Computed values

Formula & Space group & System & Method & Result & measured \\
\hline
Li3SiC2 & Imm2 & - & GGA-PBE & lattice constant a 3.971 Å; lattice constant b 5.649 Å; lattice constant c 16.28 Å; density 1.327 g/cm³; mean distance to the nearest neighbour 1.872 Å & - \\
Co4Pt2TiNiAl8 & Imm2 & +2% biaxial strain in the (001) plane & GGA-PBE & lattice constant a 6.692 Å; lattice constant b 8.134 Å; lattice constant c 7.882 Å; density 7.340 g/cm³; mean distance to the nearest neighbour 2.510 Å; shortest distance from Ni to its first shell of neighbours 2.422 Å & - \\
gamma′-Ni3Al & Pm-3m & at 8 GPa & GGA-PBEsol & lattice constant a 3.477 Å; density 8.025 g/cm³; mean distance to the nearest neighbour 2.458 Å; shortest distance from Ni to its first shell of neighbours 2.458 Å; longest distance from Ni to its first shell of neighbours 2.458 Å; change in volume -3.572 % & Ni3Al (Pm-3m) at ambient pressure: density = 7.3 g/cm³; Ni3Al (γ', Pm-3m) at ambient pressure: a = 3.57 Å \\
Ge2CO6 & C222 & - & GGA-PBE & lattice constant a 5.082 Å; lattice constant b 8.589 Å; lattice constant c 5.532 Å; density 3.484 g/cm³; mean distance to the nearest neighbour 1.552 Å; shortest distance from C to its first shell of neighbours 1.392 Å & - \\
LaPt2Si & R-3m & +2% uniaxial strain along [11-20] & GGA-PBEsol & lattice constant a 4.193 Å; lattice constant c 15.55 Å; density 11.57 g/cm³; mean distance to the nearest neighbour 2.634 Å; shortest distance from La to its first shell of neighbours 3.092 Å; longest distance from La to its first shell of neighbours 3.565 Å & - \\
Nd2Mn3Sn2Ge3 & Ibam & - & GGA-PBE & lattice constant a 10.35 Å; lattice constant b 12.73 Å; lattice constant c 6.098 Å & - \\
Mn3ZnAg2O8 & R-3m & - & PBE+U & lattice constant a 6.042 Å; lattice constant c 15.74 Å & - \\
Nb5S8 & - & two-dimensional crystal & GGA-PBE & lattice constant a 3.286 Å; lattice constant b 5.802 Å; mean distance to the nearest neighbour 2.474 Å; height between the outermost atoms 9.607 Å; shortest distance from Nb to its first shell of neighbours 2.456 Å; longest distance from Nb to its first shell of neighbours 2.533 Å & - \\
Au2CuSn3 & P-3m1 & -1% uniaxial strain along [1-100] & GGA-PBEsol & lattice constant a 4.241 Å; lattice constant c 16.06 Å; density 10.72 g/cm³; mean distance to the nearest neighbour 2.699 Å; shortest distance from Sn to its first shell of neighbours 2.728 Å; longest distance from Sn to its first shell of neighbours 2.840 Å & - \\
SnSO5 & Pnma & - & GGA-PBE & lattice constant a 11.70 Å; lattice constant b 5.434 Å; lattice constant c 6.869 Å; density 3.510 g/cm³; mean distance to the nearest neighbour 1.603 Å & - \\
Cr2WSi6 & C222 & under biaxial strain of +1% in the (001) plane & GGA-PBEsol & lattice constant a 4.518 Å; lattice constant b 7.776 Å; lattice constant c 6.372 Å; density 6.771 g/cm³; mean distance to the nearest neighbour 2.461 Å; shortest distance from W to its first shell of neighbours 2.543 Å & - \\
Nb3TaSi3Ge & Pm & uniaxial strain ε = +2.4% along [001] & r²SCAN & lattice constant a 4.990 Å; lattice constant b 3.352 Å; lattice constant c 7.826 Å; density 7.821 g/cm³; mean distance to the nearest neighbour 2.590 Å; shortest distance from Ta to its first shell of neighbours 2.609 Å & - \\
β-indium monoselenide & P6_3/mmc & - & PBE+D3(BJ) & lattice constant a 4.020 Å; lattice constant c 16.71 Å; density 5.503 g/cm³; mean distance to the nearest neighbour 2.655 Å & a = 4, c = 16.62 Å (β, exfoliated flakes, X-ray diffraction), density = 5.55 g/cm³ (hexagonal) \\
ordered GeS0.125Se0.875 & Cm & - & rev-vdW-DF2 & lattice constant a 8.794 Å; lattice constant b 7.722 Å; lattice constant c 10.92 Å; density 5.221 g/cm³; mean distance to the nearest neighbour 2.559 Å; β of the conventional cell 90.18 ° & - \\
Si8C7Ge & Pm & under biaxial strain of +1% in the (100) plane & GGA-PBEsol & lattice constant a 5.526 Å; lattice constant b 3.156 Å; lattice constant c 10.78 Å; density 3.423 g/cm³; mean distance to the nearest neighbour 1.922 Å; shortest distance from C to its first shell of neighbours 1.862 Å & - \\
HfZrC2 & R-3m & +2% biaxial strain in the (0001) plane & GGA-PBE & lattice constant a 3.375 Å; lattice constant c 32.08 Å; density 9.246 g/cm³; mean distance to the nearest neighbour 2.360 Å; shortest distance from Zr to its first shell of neighbours 2.370 Å; longest distance from Zr to its first shell of neighbours 2.374 Å & - \\
Ge2SiN4 & P2_1/m & uniaxial strain ε = -2% along [100] & GGA-PBEsol & lattice constant a 7.755 Å; lattice constant b 3.044 Å; lattice constant c 7.959 Å; density 4.625 g/cm³; mean distance to the nearest neighbour 1.782 Å; shortest distance from Si to its first shell of neighbours 1.732 Å & - \\
Mn2In2Cs2O7 & P-31m & - & PBE+U & lattice constant a 5.624 Å; lattice constant c 7.422 Å & - \\
GaInNAs & R3m & - & GGA-PBE & lattice constant a 3.812 Å; lattice constant c 18.77 Å; density 5.767 g/cm³; mean distance to the nearest neighbour 2.158 Å; shortest distance from As to its first shell of neighbours 2.413 Å; longest distance from As to its first shell of neighbours 2.669 Å & - \\
Cu3AgOS & R3m & - & GGA-PBE & lattice constant a 5.940 Å; lattice constant c 10.15 Å; density 5.569 g/cm³; mean distance to the nearest neighbour 1.975 Å & - \\
ordered Hf0.25Ti0.75Si & Pmmm & under biaxial strain of -0.5% in the (010) plane & GGA-PBEsol & lattice constant a 3.642 Å; lattice constant b 4.296 Å; lattice constant c 7.570 Å; density 6.090 g/cm³; mean distance to the nearest neighbour 2.607 Å; shortest distance from Hf to its first shell of neighbours 2.678 Å & - \\
Au2Ni3Sn2 & Cm & -1.6% uniaxial strain along [010] & GGA-PBE & lattice constant a 11.79 Å; lattice constant b 4.008 Å; lattice constant c 5.371 Å; density 11.31 g/cm³; mean distance to the nearest neighbour 2.552 Å; shortest distance from Ni to its first shell of neighbours 2.465 Å & - \\
triphylite (lithium iron phosphate) & - & under biaxial strain of +1% in the (001) plane & GGA-PBEsol & lattice constant a 10.33 Å; lattice constant b 6.024 Å; lattice constant c 4.651 Å; density 3.620 g/cm³; mean distance to the nearest neighbour 1.699 Å; shortest distance from Li to its first shell of neighbours 2.088 Å & LiFePO4 (olivine, Pnma): a = 10.324, b = 6.004, c = 4.694 Å (powder, Pnma setting, X-ray diffraction, on the paper's own axes); unstrained LiFePO4 (triphylite, Pnma): density = 3.6 g/cm³ \\
Dy2RhCoZn2 & Pnma & - & GGA-PBE & lattice constant a 7.070 Å; lattice constant b 3.893 Å; lattice constant c 15.87 Å & - \\
Ge2PBr & - & two-dimensional crystal & GGA-PBE & lattice constant a 3.780 Å; lattice constant b 4.611 Å; mean distance to the nearest neighbour 2.505 Å; height between the outermost atoms 8.652 Å; shortest distance from Ge to its first shell of neighbours 2.422 Å; longest distance from Ge to its first shell of neighbours 2.969 Å & - \\
10H-SiC & P3m1 & -3.6% uniaxial strain along [0001] & GGA-PBEsol & lattice constant a 3.097 Å; lattice constant c 24.32 Å; density 3.296 g/cm³; mean distance to the nearest neighbour 1.852 Å; shortest distance from C to its first shell of neighbours 1.850 Å; longest distance from C to its first shell of neighbours 1.882 Å & unstrained SiC (10H, P3m1): a = 3.08, c = 25.18 Å; unstrained SiC (4H, P63mc): density = 3.21 g/cm³ \\
ordered InP0.6Sb0.4 & I-4m2 & - & GGA-PBEsol & lattice constant a 4.336 Å; lattice constant c 30.67 Å; density 5.244 g/cm³; mean distance to the nearest neighbour 2.621 Å & - \\
Ca7La & P-6m2 & -2% biaxial strain in the (0001) plane & r²SCAN & lattice constant a 7.685 Å; lattice constant c 6.434 Å; density 2.116 g/cm³; mean distance to the nearest neighbour 3.822 Å; shortest distance from La to its first shell of neighbours 3.843 Å; longest distance from La to its first shell of neighbours 3.891 Å & - \\
Ga2HfCo2 & I4/mmm & - & GGA-PBEsol & lattice constant a 3.832 Å; lattice constant c 9.639 Å; density 10.22 g/cm³; mean distance to the nearest neighbour 2.413 Å; shortest distance from Hf to its first shell of neighbours 2.955 Å; longest distance from Hf to its first shell of neighbours 3.079 Å & - \\
In5Y3N8 & Cmm2 & under biaxial strain of +1.2% in the (001) plane & DFT-LDA & lattice constant a 6.726 Å; lattice constant b 9.572 Å; lattice constant c 6.497 Å; density 7.565 g/cm³; mean distance to the nearest neighbour 2.313 Å; shortest distance from N to its first shell of neighbours 2.257 Å & - \\
Si3C2 & Cm & - & GGA-PBE & lattice constant a 18.13 Å; lattice constant b 2.920 Å; lattice constant c 4.691 Å; density 2.994 g/cm³; mean distance to the nearest neighbour 1.858 Å; β of the conventional cell 104.7 ° & - \\
RhLaAs & I4_1md & - & r²SCAN & lattice constant a 4.200 Å; lattice constant c 14.98 Å; density 7.962 g/cm³; mean distance to the nearest neighbour 2.705 Å; shortest distance from La to its first shell of neighbours 3.203 Å; longest distance from La to its first shell of neighbours 3.300 Å & a = 4.187, c = 14.95 Å (diffraction) \\